Computed values

The (11-20) surface of In3P2As (space group P3m1) (6.4 Å film) was studied in r2SCAN+D3(BJ), where its ionization energy equals 5.32 eV.
The (10-10) surface of TaMn2 (space group P63/mmc) (8.2 Å film) was studied in PET-OMat-S (machine-learned potential), where its surface energy equals 2.93 J/m2.
The (110) surface of Ta (space group Im-3m) (7.0 Å film) was studied in LDA, where its work function equals 4.98 eV. As measured, it has a work function of 4.8 eV (bcc, single crystal, (110) face, thermionic emission).
Within PBE+D3(BJ), a 2D sheet of MoSe4Ta (space group Cm) (4L) is found to have a density of states within about 0.2 eV of the Fermi level of 0.558 states/eV per atom.
The (0001) surface of rhombohedral Bi (space group R-3m) (11.5 Å film) was studied in LDA, where its mean distance to the nearest neighbour equals 3.048 Å, its distance between the film's outermost nuclei equals 9.359 Å and its shortest distance between two atoms equals 3.047 Å.
Within GGA-PBEsol, the (010) surface of In3GaN4 (space group Cm) (5.2 Å film) is found to have an electron affinity of 4.83 eV.
The (10-11) face of trigonal tellurium (space group P3_121) (t_film = 8.4 Å) was studied in HSE, where its calculated band gap equals 0.00 eV. As measured, bulk Te (trigonal, P3121) has a band gap of 0.32 eV (quoted from earlier literature).
BiC2GaTi4 (space group P-6m2) was studied in LDA, where its density of states within about 0.4 eV of the Fermi level equals 0.561 states/eV per atom.
Within WC, a neutral Cu interstitial defect in tungsten trioxide (WO3) (space group P4/nmm) (oxygen-rich, 32 atoms/cell) (remark: doubtful: it includes the strain energy of another functional's geometry) is found to have a defect formation energy of 1.26 eV.
Within GGA-PBEsol, a 2D sheet of AlGaSSe (remark: doubtful) is found to have an electron affinity of 3.67 eV.
Cl replacing O (next to 3 W) in MoO4W (space group P-6m2) (25% Cl doping) was studied in GGA-PBE (remark: doubtful), where its net spin moment of the cell equals 0.112 μB and its largest spin moment on one atom equals 0.093 μB.
A neutral Ga vacancy (4-fold site) in inverse spinel MgGa2O4 (space group Imma) (28-atom cell) was studied in r²SCAN, where its net spin moment of the cell equals 3 μB and its largest spin moment on one atom equals 0.679 μB.
Within GGA-PBEsol, Cd2S3SeZn2 (space group Cm) is found to have a calculated widest gap near the Fermi level of 1.210 eV and a calculated gap between filled and empty levels of 1.210 eV.
Within RPBE, AsCuSiZr (space group P4/nmm) is found to have a density of states within about 0.4 eV of the Fermi level of 0.204 states/eV per atom.
The (010) face of NbP2Ta (space group Imm2) (t_film = 6.7 Å) was studied in r²SCAN, where its surface energy equals 2.77 J/m2.
The (0001) face of Mo3Te3Tl (space group P6_3/m) (t_film = 11.4 Å) was studied in GGA-PBEsol, where its mean distance to the nearest neighbour equals 2.788 Å, its distance between the film's outermost nuclei equals 9.309 Å and its shortest distance between two atoms equals 2.449 Å.
CrMnSe2 (space group P-3m1) was studied in PET-OMat-S (machine-learned potential) (remark: not the ground state), where its volume equals 18.9 Å³/atom.
A (001)-oriented film of B4Fe2Mo (~12 Å thick) was studied in GGA-PBEsol, where its work function equals 4.70 eV.
Within PBE+D3(BJ), a 2D sheet of S3Se7Sn5 (space group Cm) (2L) is found to have a calculated smallest direct gap of 0.738 eV.
Sb replacing S in Cd2SSe (space group P3m1) (1 out of 9) was studied in PET-OMat-S (machine-learned potential), where its substitution energy equals 2.02 eV.
Within GGA-PBEsol, the (10-11) surface of PdIr (space group R-3m) (7.1 Å film) is found to have a work function of 5.19 eV.
The (11-20) face of CCdSSi (space group P3m1) (t_film = 5.0 Å) was studied in PET-OMAD-S (machine-learned potential), where its surface energy equals 0.79 J/m2.
The (001) face of rock-salt titanium nitride (space group Fm-3m) (t_film = 6.3 Å) was studied in GGA-PBE, where its work function equals 2.72 eV. Experiment gives TiN (Fm-3m) a work function of 3.74 eV.
Within LDA, PbSb2O6-type strontium metaantimonate (space group P-31m) is found to have a calculated band gap of 2.87 eV. Experiment gives it a band gap of 5.0 eV (powder, optical).
The (11-20) face of sodium lanthanum oxide (NaLaO2) (space group R-3m) (t_film = 5.5 Å) was studied in PBE+D3, where its calculated band gap equals 2.05 eV.
Within SevenNet-l3i5 (machine-learned potential), the (110) face of FeRuV2 (space group P4/mmm) (t_film = 4.1 Å) is found to have a surface energy of 1.93 J/m2.
Within GGA-PBEsol, CsNiCl3 (space group P63/mmc) is found to have a lattice constant a of 7.100 Å, a lattice constant c of 5.849 Å, a density of 3.876 g/cm³, a mean distance to the nearest neighbour of 2.607 Å and a shortest distance between two atoms of 2.370 Å. When CsNiCl3 (P63/mmc) is measured, a = 7.176, c = 5.917 Å (295 K, powder X-ray diffraction).
S replacing P (site 3 of 6) in AlIn5P6 (space group Pm) (1 out of 12) was studied in PBE+D4 (remark: doubtful: it includes the strain energy of another functional's geometry), where its substitution energy equals -0.11 eV.
AgAuLi7N3 (space group R3m) was studied in HSE, where its calculated band gap equals 1.30 eV.
Within GGA-PBE, W2Co3Mo3 (space group C2) (remark: doubtful: it includes the strain energy of another functional's geometry) is found to have an energy of formation of 0.23 eV/atom.
The (111) face of GaNi3 (space group Pm-3m) (t_film = 8.1 Å) was studied in PBE+D2 (remark: doubtful: it includes the strain energy of another functional's geometry), where its surface energy equals 2.41 J/m2.
Within GGA-PBE, Ta2NbCN2 (space group Amm2) is found to have a bulk modulus of 292 GPa.